Relaxed structures from a DFT study of Se on O's site in BaTiO3 (R3m)

They can include metastable forms and reference structures, such as a clean host or a free molecule. Learned potentials proposed many of the starting structures, and made any amorphous part.

A periodic cell (Ba12O35SeTi12), relaxed in r2SCAN with forces of up to 0.17 eV/Å left:
60
Lattice="-5.6797 6.5584 -4.6628 2.8399 8.198 4.6628 5.6797 6.5584 -4.6628" pbc="T T T"
Ba -0.007 9.836 -6.979
O 0.109 14.646 -6.982
O -2.817 9.812 -6.918
O 2.832 9.804 -6.888
O -1.377 12.305 -6.913
O 1.418 12.272 -6.927
Ti -0.051 13.166 -5.908
O 4.385 8.964 -4.683
Ba -2.795 11.499 -4.679
Ba 2.788 11.498 -4.712
O -2.837 6.525 -4.572
O 2.852 6.536 -4.574
Ba -0.003 6.616 -4.617
O -4.137 8.961 -4.643
O -1.372 9.033 -4.571
O 0.006 11.453 -4.565
O 1.446 13.94 -4.571
O 2.845 16.356 -4.562
O 1.435 9.055 -4.534
O 4.239 13.903 -4.517
Ba 0.09 16.35 -4.523
Ti 5.814 9.755 -3.746
Ti -2.97 4.972 -3.501
Ti -0.012 9.865 -3.545
Ti 2.835 14.724 -3.536
Ba 2.763 8.099 -2.335
Ba -2.799 8.183 -2.297
O -4.129 10.614 -2.319
Ba -0.092 13.158 -2.345
Ba 5.739 13.216 -2.32
O -1.384 15.588 -2.258
O -1.398 5.755 -2.219
O 1.408 5.753 -2.24
O 0.001 8.164 -2.209
Se 4.294 10.627 -2.204
O -1.427 10.668 -2.248
O 1.307 10.742 -2.176
O -2.838 13.079 -2.249
O 2.713 13.175 -2.177
O 1.433 15.594 -2.23
O 4.285 15.588 -2.22
Ti -2.871 11.451 -1.265
Ti 0.002 6.518 -1.23
Ti 0.017 16.381 -1.235
Ti 5.685 16.403 -1.221
Ti 2.523 11.648 -1.094
O 0.113 4.845 -0.004
O 4.251 7.43 0.028
Ba -0.073 9.817 0.031
O 7.049 12.282 0.049
Ba 8.493 14.713 -0.017
O 1.448 7.385 0.091
O -1.402 12.314 0.101
O 2.735 9.839 0.158
O 1.352 12.331 0.168
O 4.216 12.385 0.159
Ti 2.804 8.253 1.077
Ti 5.636 13.086 1.076
Ba 2.837 11.484 2.32
O 1.399 9.025 2.404

A periodic cell (Ba12O35SeTi12, charge +2), relaxed in r2SCAN with forces of up to 0.30 eV/Å left:
60
Lattice="-5.6797 6.5584 -4.6628 2.8399 8.198 4.6628 5.6797 6.5584 -4.6628" pbc="T T T"
Ba -0.012 9.844 -6.985
O 1.425 12.269 -6.962
O 0.108 14.621 -7.008
O -2.796 9.815 -6.945
O 2.878 9.832 -6.893
O -1.394 12.292 -6.918
Ti 2.751 8.322 -5.803
Ti -0.134 13.077 -5.83
O 4.399 8.855 -4.685
O -4.138 9.022 -4.708
Ba 2.722 11.544 -4.743
O -1.367 13.955 -4.694
Ba 2.815 21.191 -4.705
O -2.825 6.554 -4.58
Ba 0 6.625 -4.633
O -1.348 9.059 -4.585
O 1.505 9.057 -4.596
O -0.019 11.489 -4.614
O 1.486 13.979 -4.582
O 4.284 13.979 -4.569
Ba 0.074 16.338 -4.554
O 2.886 16.444 -4.618
O 2.856 6.533 -4.541
O 5.322 11.308 -3.977
Ti 5.823 9.392 -3.64
Ti -2.976 5.008 -3.502
Ti -0.097 9.942 -3.501
Ti 2.84 14.671 -3.486
Se 4.434 10.793 -2.385
Ba 0 3.297 -2.34
Ba 2.784 8.129 -2.313
Ba -2.797 8.163 -2.289
O 0.021 8.218 -2.269
O -4.079 10.564 -2.283
O -1.38 10.677 -2.3
O 1.345 10.779 -2.251
Ba -0.071 13.17 -2.322
Ba 5.764 13.359 -2.252
O -1.349 15.606 -2.31
O 1.458 15.616 -2.266
O -1.372 5.772 -2.178
O 2.796 13.221 -2.246
O 4.323 15.635 -2.233
O 1.359 5.727 -2.135
Ti -0.023 6.705 -1.257
Ti 0.037 16.395 -1.279
Ti -2.904 11.347 -1.151
Ti 2.533 11.618 -1.061
O 2.968 9.985 -0.171
Ba 2.797 4.935 0.028
O 1.445 7.414 0.047
O 7.074 12.287 0.007
Ba -0.04 9.871 0.067
O -1.376 12.328 0.067
O 1.375 12.349 0.123
O 4.227 12.419 0.141
Ti 5.626 13.099 1.092
Ti 2.795 8.16 1.198
O 1.542 9.065 2.249
O 2.863 6.622 2.291

A periodic cell (Ba12O35SeTi12, charge +4), relaxed in r2SCAN with forces of up to 0.14 eV/Å left:
60
Lattice="-5.6797 6.5584 -4.6628 2.8399 8.198 4.6628 5.6797 6.5584 -4.6628" pbc="T T T"
Ba -0.051 9.834 -6.977
O 1.409 12.247 -6.95
O -0.001 14.575 -7.015
O -2.82 9.749 -6.913
O 2.852 9.867 -6.904
O -1.437 12.24 -6.89
Ti 2.674 8.399 -5.808
Ti -0.172 13.013 -5.791
O -4.155 8.927 -4.701
O 4.254 8.873 -4.669
O -1.389 13.903 -4.663
O -2.838 6.507 -4.562
Ba 0.008 6.591 -4.633
O -1.367 9.022 -4.568
O 1.437 9.07 -4.597
O -0.035 11.458 -4.58
Ba 2.708 11.554 -4.649
O 1.471 13.935 -4.567
O 4.28 13.967 -4.585
O 2.821 16.353 -4.611
O 2.818 6.509 -4.51
Ba 0.058 16.286 -4.468
Ti 5.741 9.202 -3.724
Ti 2.827 14.752 -3.567
Ti -0.138 9.877 -3.509
Ti -2.863 5.082 -3.362
Se 5.084 11.028 -2.47
Ba 0.007 3.325 -2.319
Ba -2.841 8.193 -2.258
O 0 8.214 -2.266
Ba 2.784 8.159 -2.31
O -1.482 10.62 -2.294
O -2.864 13.01 -2.272
Ba -0.028 13.121 -2.312
Ba 5.806 13.66 -2.277
O -1.351 15.519 -2.293
O -1.455 5.762 -2.225
O 6.794 10.54 -2.245
O 1.524 10.687 -2.229
O 2.949 13.043 -2.237
O 1.456 15.528 -2.249
O 4.279 15.695 -2.243
O 1.309 5.73 -2.15
Ti 0.036 16.348 -1.266
Ti 0.009 6.735 -1.211
Ti -2.767 11.562 -1.082
Ti 2.622 11.626 -1.025
Ba -2.847 14.592 -0.058
Ba 2.756 4.931 0.042
O 1.433 7.428 0.035
O 2.975 9.843 -0.03
Ba -0.034 9.907 0.039
O -1.477 12.255 0.019
O 7.048 12.272 0.031
O 1.388 12.31 0.085
O 4.258 12.277 0.106
O -0.232 4.774 0.469
Ti 2.829 8.34 1.106
Ti 5.649 13.082 1.077
O 1.595 9.131 2.267

A periodic cell (Ba12O35SeTi12, charge +1, atomic moments summing to 0.8 μB), relaxed in r2SCAN with forces of up to 0.34 eV/Å left:
60
Lattice="-5.6797 6.5584 -4.6628 2.8399 8.198 4.6628 5.6797 6.5584 -4.6628" pbc="T T T"
Ba -0.017 9.837 -6.982
O 0.116 14.649 -6.963
O -2.821 9.806 -6.929
O 2.828 9.806 -6.884
O -1.382 12.298 -6.928
O 1.421 12.27 -6.932
Ti -0.058 13.172 -5.903
O -4.136 8.964 -4.653
Ba -2.776 11.504 -4.691
Ba 2.771 11.519 -4.737
O -2.841 6.529 -4.574
O 2.842 6.512 -4.574
Ba -0.009 6.614 -4.614
O -1.365 9.03 -4.573
O 4.36 9.04 -4.573
O 0.012 11.442 -4.562
O 1.45 13.936 -4.57
O 2.847 16.348 -4.562
O 1.439 9.042 -4.539
O 4.247 13.899 -4.524
Ba 0.107 16.339 -4.508
Ti 5.898 9.794 -3.731
Ti -0.016 9.858 -3.555
Ti -2.99 4.985 -3.506
Ti 2.831 14.723 -3.547
O 1.395 5.725 -2.28
Ba 2.733 8.039 -2.325
Ba -2.789 8.188 -2.299
O -4.188 10.62 -2.308
Ba -0.094 13.147 -2.341
Ba 5.748 13.238 -2.324
O -1.377 15.581 -2.262
O -1.4 5.755 -2.216
O 0.005 8.162 -2.208
Se 4.278 10.614 -2.213
O -1.436 10.669 -2.245
O 1.366 10.726 -2.189
O -2.843 13.068 -2.244
O 2.719 13.175 -2.176
O 1.432 15.588 -2.238
O 4.293 15.595 -2.218
Ti -2.858 11.464 -1.258
Ti 0.022 16.373 -1.251
Ti -0.011 6.522 -1.234
Ti 5.646 16.421 -1.216
Ti 2.506 11.685 -1.063
O 0.134 4.862 0.007
O 4.261 7.423 0.022
Ba -0.071 9.823 0.027
O 7.053 12.28 0.049
Ba 8.485 14.738 -0.013
O 1.455 7.39 0.095
O -1.421 12.313 0.095
O 4.233 12.302 0.068
O 2.738 9.839 0.161
O 1.342 12.336 0.177
Ti 2.801 8.265 1.085
Ti 5.656 13.078 1.07
Ba 2.831 11.479 2.328
O 1.407 9.036 2.438

A periodic cell (Ba12O35SeTi12, charge +3, atomic moments summing to 0.8 μB), relaxed in r2SCAN with forces of up to 0.36 eV/Å left:
60
Lattice="-5.6797 6.5584 -4.6628 2.8399 8.198 4.6628 5.6797 6.5584 -4.6628" pbc="T T T"
O 1.41 12.237 -6.962
O 0.071 14.583 -7.004
O -2.811 9.778 -6.932
O 2.868 9.832 -6.891
O -1.421 12.259 -6.905
O 1.432 17.088 -6.92
Ti 2.726 8.34 -5.797
Ti -0.154 13.039 -5.813
O -4.14 8.975 -4.704
Ba 2.703 11.55 -4.707
O -1.386 13.918 -4.675
O -2.842 6.519 -4.567
Ba 0.004 6.61 -4.633
O 4.357 8.867 -4.646
O -1.356 9.034 -4.585
O 1.475 9.052 -4.591
O -0.031 11.465 -4.594
O 1.469 13.94 -4.572
O 4.284 13.938 -4.577
O 2.864 16.343 -4.565
O 2.836 6.503 -4.527
Ba 0.104 16.31 -4.532
O 5.341 11.307 -4.016
Ti 5.83 9.328 -3.637
Ti 2.836 14.738 -3.552
Ti -0.122 9.902 -3.515
Ti -2.892 5.06 -3.415
Se 4.631 10.878 -2.401
Ba -0.007 3.316 -2.308
Ba 2.794 8.14 -2.324
Ba -2.804 8.176 -2.258
O 0.012 8.213 -2.27
O -1.432 10.629 -2.308
O -2.839 13.035 -2.288
Ba -0.057 13.147 -2.312
Ba 5.805 13.471 -2.286
O -1.363 15.558 -2.311
O 1.446 15.567 -2.251
Ba 2.823 18.028 -2.333
O -1.439 5.748 -2.227
O 1.458 10.721 -2.232
O 2.817 13.149 -2.203
O 4.319 15.64 -2.222
O 1.316 5.719 -2.144
Ti 0.039 16.38 -1.281
Ti 0.001 6.737 -1.228
Ti -2.832 11.53 -1.153
Ti 2.571 11.671 -1.06
Ba 2.771 4.939 0.028
O 1.425 7.404 0.03
O 2.951 9.859 -0.042
O -1.464 12.262 0.024
O 7.048 12.271 0.02
Ba -2.849 14.621 -0.049
Ba -0.055 9.898 0.054
O 1.362 12.308 0.112
O 4.222 12.328 0.127
Ti 2.823 8.345 1.101
Ti 5.634 13.078 1.081
O 1.563 9.074 2.268

A periodic cell (Ba26O77SeTi26), relaxed in r2SCAN with forces of up to 0.10 eV/Å left:
130
Lattice="-2.8399 11.4772 -4.6628 -8.5196 -1.6396 -9.3255 -5.6797 6.5584 9.3255" pbc="T T T"
O -9.913 4.117 -11.567
O -9.942 8.98 -11.552
Ti -11.346 9.846 -10.597
O -8.412 3.201 -9.357
Ba -8.532 8.189 -9.317
O -12.803 10.706 -9.256
O -9.976 5.718 -9.192
O -11.36 8.161 -9.217
O -9.903 10.663 -9.219
O -7.118 10.667 -9.216
Ti -8.39 1.568 -8.439
Ti -11.385 6.562 -8.232
Ti -8.5 11.46 -8.225
O -8.423 -0.117 -6.973
O -6.962 2.431 -6.977
Ba -8.469 5.033 -6.99
Ba -11.366 9.842 -6.997
Ba -5.692 9.829 -6.975
Se -9.907 2.433 -6.87
O -5.682 4.902 -6.903
O -12.822 7.428 -6.902
O -9.914 7.408 -6.888
O -7.118 7.421 -6.896
O -8.515 9.831 -6.895
O -12.746 12.313 -6.883
O -9.944 12.311 -6.858
O -11.504 4.984 -6.825
Ti -5.699 3.262 -5.936
Ti -8.525 8.219 -5.894
Ti -11.361 13.121 -5.87
Ti -11.678 3.461 -5.756
Ba -5.693 6.545 -4.657
Ba -14.202 11.487 -4.664
Ba -8.516 11.487 -4.651
O -5.668 1.609 -4.558
O -7.155 4.093 -4.595
O -4.236 4.122 -4.562
Ba -11.373 6.622 -4.643
O -8.519 6.551 -4.572
O -7.08 9.034 -4.568
O -4.289 9.016 -4.56
O -12.751 9.055 -4.579
O -9.954 9.053 -4.575
O -5.675 11.445 -4.57
O -11.347 11.469 -4.566
O -15.594 13.936 -4.559
O -9.904 13.96 -4.553
Ba -8.427 1.585 -4.501
O -9.995 4.192 -4.482
O -12.789 13.937 -4.549
Ti -8.565 4.92 -3.586
Ti -2.855 4.933 -3.593
Ti -5.675 9.815 -3.578
Ti -11.356 9.861 -3.579
Ti -14.204 14.754 -3.562
Ba -14.197 8.22 -2.4
Ba -11.368 3.276 -2.283
Ba -5.692 3.292 -2.333
O -11.346 8.179 -2.261
Ba -8.52 8.2 -2.33
Ba -2.837 8.198 -2.318
O -12.785 10.689 -2.27
Ba -5.739 13.002 -2.326
Ba -11.359 13.123 -2.319
O -4.228 0.841 -2.223
O -2.841 3.248 -2.236
O -8.512 3.251 -2.22
O -12.755 5.759 -2.244
O -9.928 5.757 -2.225
O -7.073 5.762 -2.234
O -4.296 5.762 -2.249
O -5.687 8.183 -2.244
O -9.922 10.678 -2.241
O -7.142 10.65 -2.233
O -4.237 10.655 -2.238
O -14.195 13.081 -2.225
O -8.519 13.09 -2.232
O -12.769 15.584 -2.223
Ti -11.347 6.556 -1.278
Ti -5.702 6.572 -1.254
Ti -14.184 11.464 -1.26
Ti -2.849 1.661 -1.228
Ti -8.528 11.471 -1.241
Ba -2.883 4.959 -0.065
O -1.296 2.402 -0.038
Ba -8.526 4.923 0.002
O -12.661 7.315 0.028
Ba -5.676 9.847 0
Ba -11.324 9.856 -0.016
Ba -8.571 14.735 0.036
O -4.244 2.5 0.122
O -11.343 4.865 0.095
O -5.685 4.899 0.094
O -9.897 7.401 0.089
O -7.122 7.404 0.089
O -4.248 7.399 0.093
O -8.524 9.825 0.087
O -12.757 12.311 0.097
O -9.97 12.312 0.096
O -7.088 12.301 0.09
O -11.368 14.732 0.099
O -5.788 14.754 0.188
Ti -5.687 3.304 1.103
Ti -8.541 8.215 1.082
Ti -11.36 13.117 1.091
Ti -5.696 13.143 1.074
Ba -11.334 6.54 2.339
Ba -5.768 6.615 2.314
Ba -8.528 11.48 2.332
O -7.155 4.111 2.423
O -8.535 6.532 2.432
O -9.922 9.041 2.425
O -7.082 9.051 2.421
O -5.691 11.468 2.424
O -9.932 13.943 2.429
O -8.544 16.362 2.443
O -4.387 4.187 2.493
O -7.144 13.932 2.454
Ti -8.533 4.911 3.417
Ti -5.695 9.87 3.398
Ti -8.526 14.743 3.421
Ba -8.55 8.219 4.655
Ba -8.509 17.987 4.662
O -7.098 5.756 4.761
O -4.34 5.772 4.845
O -5.706 8.174 4.759
O -7.13 10.682 4.753
O -8.534 13.098 4.762
Ti -5.796 6.616 5.81
O -7.126 7.371 7.058

A periodic cell (Ba26O77SeTi26, charge +2), relaxed in r2SCAN with forces of up to 0.12 eV/Å left:
130
Lattice="-2.8399 11.4772 -4.6628 -8.5196 -1.6396 -9.3255 -5.6797 6.5584 9.3255" pbc="T T T"
O -9.942 4.113 -11.472
O -9.967 8.961 -11.535
Ti -11.361 9.669 -10.485
Ba -8.534 8.215 -9.271
O -9.981 5.763 -9.192
O -11.382 8.213 -9.22
O -12.825 10.695 -9.224
O -9.917 10.664 -9.197
O -7.132 10.661 -9.195
O -8.918 3.084 -8.609
Ti -8.401 1.15 -8.25
Ti -11.4 6.485 -8.157
Ti -8.525 11.459 -8.197
Se -9.816 2.581 -7.029
Ba -5.711 9.823 -6.964
O -8.444 -0.145 -6.938
O -6.95 2.345 -6.892
O -5.701 4.882 -6.887
O -11.472 5.018 -6.872
Ba -8.453 5.152 -6.888
O -12.843 7.447 -6.874
O -9.928 7.444 -6.864
O -7.121 7.449 -6.866
Ba -11.374 9.839 -6.948
O -8.532 9.845 -6.864
O -12.789 12.326 -6.891
O -9.989 12.31 -6.845
Ti -5.726 3.239 -5.896
Ti -8.536 8.249 -5.858
Ti -11.394 13.129 -5.865
O -11.304 1.767 -4.761
Ba -2.87 11.308 -4.671
O -7.163 4.094 -4.577
Ba -5.701 6.544 -4.635
Ba -11.391 6.618 -4.631
O -4.321 9 -4.556
Ba -14.22 11.474 -4.636
Ba -8.556 11.493 -4.623
O -15.607 13.919 -4.559
Ba -8.463 1.58 -4.525
O -5.672 1.608 -4.515
O -4.235 4.117 -4.536
O -9.996 4.213 -4.51
O -8.532 6.567 -4.53
O -7.121 9.034 -4.543
O -12.795 9.057 -4.532
O -9.992 9.065 -4.543
O -5.711 11.417 -4.548
O -11.415 11.458 -4.505
O -12.815 13.944 -4.548
O -9.928 13.946 -4.54
Ti -8.581 4.923 -3.568
Ti -2.876 4.93 -3.572
Ti -5.722 9.811 -3.566
Ti -14.219 14.768 -3.582
Ti -11.385 9.84 -3.542
Ba -11.38 3.262 -2.308
Ba -5.719 3.288 -2.32
Ba -14.247 8.217 -2.321
Ba -8.554 8.202 -2.302
Ba -2.9 8.172 -2.312
Ba -5.762 13.011 -2.279
Ba -11.377 13.113 -2.303
O -4.245 0.826 -2.195
O -8.542 3.243 -2.213
O -2.844 3.226 -2.197
O -12.777 5.738 -2.241
O -9.954 5.739 -2.217
O -7.107 5.756 -2.223
O -4.331 5.763 -2.245
O -11.369 8.166 -2.244
O -5.723 8.178 -2.228
O -4.251 10.643 -2.207
O -9.96 10.672 -2.202
O -7.16 10.654 -2.207
O -14.218 13.097 -2.238
O -8.543 13.084 -2.208
O -12.777 15.571 -2.211
O -12.884 10.629 -2.089
Ti -11.371 6.539 -1.29
Ti -2.925 1.658 -1.171
Ti -5.768 6.577 -1.243
Ti -8.562 11.456 -1.226
Ti -14.254 11.609 -1.234
Ba -3.014 4.958 -0.077
O -1.31 2.255 0.033
Ba -8.545 4.919 0.016
O -12.68 7.353 0.005
Ba -5.714 9.809 0.031
Ba -8.581 14.724 0.04
O -4.253 2.472 0.127
O -11.383 4.874 0.103
O -5.736 4.882 0.103
O -9.918 7.39 0.112
O -7.137 7.396 0.103
O -4.255 7.42 0.113
Ba -11.385 9.835 0.054
O -8.552 9.825 0.118
O -12.813 12.291 0.133
O -9.991 12.3 0.112
O -7.083 12.341 0.113
O -11.377 14.71 0.114
Ti -5.74 3.306 1.134
Ti -8.588 8.21 1.107
Ti -11.361 13.109 1.11
Ti -5.684 13.001 1.168
Ba -5.783 6.601 2.33
O -7.159 4.091 2.437
Ba -11.304 6.503 2.395
O -9.919 9.023 2.447
Ba -8.555 11.459 2.359
O -5.704 11.517 2.405
O -9.935 13.92 2.431
O -7.129 13.969 2.397
O -8.557 16.343 2.431
O -4.385 4.2 2.465
O -8.538 6.515 2.451
O -7.081 9.065 2.454
Ti -8.547 4.905 3.44
Ti -8.535 14.725 3.413
Ti -5.716 9.808 3.473
Ti -3.196 5.051 3.64
Ba -8.572 8.213 4.687
O -7.104 5.751 4.769
O -4.361 5.787 4.808
O -5.727 8.204 4.774
O -7.134 10.69 4.781
O -8.524 13.09 4.763
Ti -5.854 6.627 5.856
O -7.131 7.344 7.058

A periodic cell (Ba26O77SeTi26, charge +4), relaxed in r2SCAN with forces of up to 0.11 eV/Å left:
130
Lattice="-2.8399 11.4772 -4.6628 -8.5196 -1.6396 -9.3255 -5.6797 6.5584 9.3255" pbc="T T T"
O -9.977 4.121 -11.536
O -9.965 9.011 -11.539
Ti -11.359 9.686 -10.479
Ba -8.502 8.284 -9.28
O -9.955 5.786 -9.195
O -11.365 8.225 -9.232
O -12.816 10.708 -9.223
O -9.922 10.696 -9.224
O -8.77 3.139 -8.923
Ti -8.458 1.017 -8.376
Ti -11.38 6.529 -8.167
Ti -8.53 11.527 -8.226
Se -9.217 2.86 -7.213
O -8.514 -0.12 -6.971
Ba -11.382 9.877 -6.956
Ba -5.683 9.888 -6.979
O -7.507 2.474 -6.876
O -5.725 4.942 -6.878
O -11.321 4.968 -6.886
Ba -8.377 5.465 -6.87
O -12.815 7.431 -6.885
O -9.914 7.549 -6.858
O -7.085 7.604 -6.854
O -8.532 9.948 -6.871
O -12.774 12.342 -6.857
O -9.986 12.35 -6.86
Ti -11.394 13.153 -5.851
Ti -8.528 8.423 -5.841
Ti -5.58 3.45 -5.716
Ti -11.556 3.451 -5.637
O -4.283 -0.762 -4.566
O -11.3 1.692 -4.622
O -5.741 1.661 -4.569
O -9.92 4.109 -4.614
O -7.142 4.141 -4.566
O -4.301 4.131 -4.59
Ba -11.364 6.661 -4.647
Ba -5.675 6.651 -4.618
O -4.314 9.039 -4.555
Ba -14.19 11.508 -4.636
O -5.703 11.455 -4.562
Ba -8.55 11.558 -4.614
O -15.595 13.94 -4.558
O -8.531 6.577 -4.497
O -12.767 9.083 -4.535
O -9.97 9.122 -4.536
O -7.129 9.095 -4.526
O -11.39 11.498 -4.495
O -12.797 13.973 -4.531
Ba -8.5 1.582 -4.439
Ti -8.533 4.967 -3.555
Ti -5.702 9.884 -3.56
Ti -14.199 14.799 -3.574
Ti -2.746 5.021 -3.482
Ti -11.382 9.889 -3.534
Ba -14.215 8.248 -2.352
O -4.261 0.87 -2.253
Ba -11.359 3.288 -2.283
Ba -5.723 3.326 -2.289
O -9.948 5.729 -2.261
O -12.752 5.751 -2.258
Ba -8.537 8.242 -2.304
Ba -2.874 8.21 -2.307
Ba -5.741 13.091 -2.284
Ba -11.354 13.162 -2.288
O -8.537 3.266 -2.202
O -2.857 3.267 -2.231
O -7.1 5.77 -2.222
O -4.317 5.777 -2.228
O -11.349 8.183 -2.247
O -5.71 8.191 -2.214
O -9.946 10.712 -2.185
O -7.137 10.71 -2.206
O -4.251 10.664 -2.214
O -14.208 13.125 -2.213
O -8.514 13.133 -2.212
O -12.742 15.629 -2.213
O -12.881 10.66 -2.105
Ti -11.34 6.558 -1.308
Ti -2.971 1.705 -1.205
Ti -5.74 6.6 -1.245
Ti -8.538 11.498 -1.227
Ti -14.181 11.662 -1.175
Ba -3.001 4.984 -0.054
O -1.411 2.298 0.001
Ba -8.535 4.949 0.021
O -12.651 7.335 0
Ba -5.708 9.85 0.027
Ba -8.528 14.789 0.023
O -7.065 2.516 0.133
O -4.249 2.487 0.076
O -11.368 4.886 0.105
O -5.696 4.916 0.13
O -9.897 7.404 0.096
O -7.129 7.424 0.113
O -4.227 7.437 0.127
O -8.548 9.849 0.128
Ba -11.365 9.877 0.063
O -12.802 12.345 0.102
O -9.971 12.347 0.117
O -7.076 12.362 0.112
O -11.341 14.763 0.098
Ti -5.749 3.332 1.143
Ti -8.544 8.216 1.077
Ti -5.685 13.117 1.1
Ti -11.279 13.199 1.118
O -7.071 4.144 2.434
O -4.073 4.163 2.424
Ba -11.315 6.552 2.388
O -8.525 6.567 2.445
Ba -5.723 6.617 2.352
O -10.122 9.052 2.441
Ba -8.513 11.498 2.357
O -5.687 11.497 2.425
O -9.924 13.945 2.414
O -7.122 13.968 2.421
O -8.523 16.351 2.424
O -7.1 9.077 2.459
Ti -8.521 4.975 3.448
Ti -5.699 9.877 3.419
Ti -8.501 14.75 3.411
Ba -8.536 17.844 4.621
O -4.285 5.788 4.75
Ba -8.552 8.254 4.674
O -7.073 5.787 4.755
O -5.69 8.216 4.772
O -7.144 10.708 4.784
O -8.531 13.104 4.775
Ti -5.824 6.689 5.845
O -7.103 7.382 7.04

A periodic cell (Ba26O77SeTi26, charge +1, atomic moments summing to 0.8 μB), relaxed in r2SCAN:
130
Lattice="-2.8399 11.4772 -4.6628 -8.5196 -1.6396 -9.3255 -5.6797 6.5584 9.3255" pbc="T T T"
O -9.912 4.119 -11.573
O -9.934 8.98 -11.559
Ti -11.343 9.842 -10.601
O -8.398 3.209 -9.351
Ba -8.525 8.192 -9.327
O -12.804 10.702 -9.258
O -9.975 5.72 -9.197
O -11.358 8.162 -9.223
O -9.898 10.658 -9.22
O -7.113 10.67 -9.223
Ti -8.327 1.586 -8.438
Ti -11.383 6.572 -8.243
Ti -8.5 11.456 -8.233
O -8.415 -0.118 -6.964
O -7.057 2.438 -6.961
Ba -8.465 5.059 -7.011
Ba -11.37 9.841 -7
Ba -5.689 9.834 -6.977
Se -9.917 2.416 -6.869
O -5.695 4.888 -6.904
O -9.912 7.417 -6.893
O -7.119 7.419 -6.904
O -8.509 9.835 -6.9
O -12.746 12.309 -6.881
O -9.947 12.311 -6.866
O -11.49 4.995 -6.818
Ti -5.698 3.274 -5.926
Ti -8.524 8.234 -5.903
Ti -11.37 13.117 -5.872
Ti -11.662 3.518 -5.708
Ba -5.691 6.552 -4.667
Ba -14.206 11.484 -4.666
Ba -8.52 11.484 -4.654
O -5.678 1.607 -4.563
O -9.98 4.134 -4.561
O -7.155 4.088 -4.597
O -4.253 4.113 -4.578
O -8.523 6.529 -4.58
Ba -11.374 6.645 -4.647
O -7.081 9.03 -4.574
O -4.289 9.014 -4.565
O -12.752 9.057 -4.58
O -9.952 9.053 -4.581
O -5.674 11.445 -4.57
O -11.345 11.47 -4.569
O -15.592 13.939 -4.566
O -12.784 13.936 -4.556
O -9.893 13.964 -4.555
Ba -8.427 1.56 -4.486
Ti -8.544 4.918 -3.594
Ti -2.858 4.933 -3.602
Ti -5.673 9.813 -3.586
Ti -11.358 9.866 -3.583
Ti -14.206 14.754 -3.57
Ba -14.202 8.229 -2.397
Ba -11.369 3.269 -2.28
Ba -5.695 3.288 -2.334
O -9.935 5.732 -2.267
O -7.08 5.751 -2.251
O -4.297 5.756 -2.251
O -11.339 8.174 -2.265
Ba -8.517 8.202 -2.342
Ba -2.835 8.198 -2.326
O -12.782 10.691 -2.274
Ba -5.745 12.972 -2.318
Ba -11.355 13.128 -2.326
O -4.219 0.847 -2.224
O -8.518 3.246 -2.234
O -2.842 3.252 -2.233
O -12.751 5.759 -2.248
O -5.689 8.175 -2.249
O -9.919 10.681 -2.246
O -7.138 10.654 -2.236
O -4.233 10.651 -2.244
O -14.191 13.084 -2.232
O -8.511 13.095 -2.235
O -12.745 15.588 -2.23
Ti -11.337 6.547 -1.295
Ti -5.702 6.572 -1.262
Ti -14.179 11.475 -1.269
Ti -2.874 1.671 -1.219
Ti -8.529 11.475 -1.243
Ba -2.885 4.977 -0.083
O -1.314 2.456 0.044
Ba -8.523 4.916 -0.008
O -12.65 7.312 0.015
Ba -5.676 9.847 -0.003
Ba -11.309 9.866 -0.027
Ba -8.557 14.742 0.029
O -4.236 2.49 0.112
O -11.337 4.865 0.086
O -5.675 4.895 0.095
O -9.889 7.389 0.074
O -7.121 7.397 0.081
O -4.249 7.398 0.087
O -8.524 9.819 0.084
O -12.751 12.32 0.088
O -9.965 12.315 0.091
O -7.09 12.301 0.086
O -11.357 14.739 0.092
O -5.779 14.752 0.196
Ti -5.686 3.3 1.095
Ti -8.532 8.205 1.066
Ti -11.353 13.135 1.08
Ti -5.698 13.138 1.073
Ba -11.325 6.533 2.336
Ba -5.759 6.615 2.312
Ba -8.53 11.479 2.326
O -7.112 4.123 2.428
O -8.526 6.535 2.425
O -9.974 9.031 2.413
O -7.094 9.047 2.418
O -4.308 9.066 2.418
O -5.696 11.464 2.424
O -9.933 13.942 2.421
O -8.545 16.364 2.442
O -4.277 4.173 2.477
O -7.147 13.93 2.451
Ti -8.523 4.918 3.411
Ti -5.7 9.869 3.393
Ti -8.526 14.748 3.412
Ba -8.555 8.222 4.65
O -7.139 10.68 4.749
Ba -8.513 17.995 4.665
O -7.098 5.77 4.772
O -4.346 5.784 4.846
O -5.709 8.181 4.763
O -8.54 13.092 4.758
Ti -5.812 6.638 5.825
O -7.11 7.394 7.086
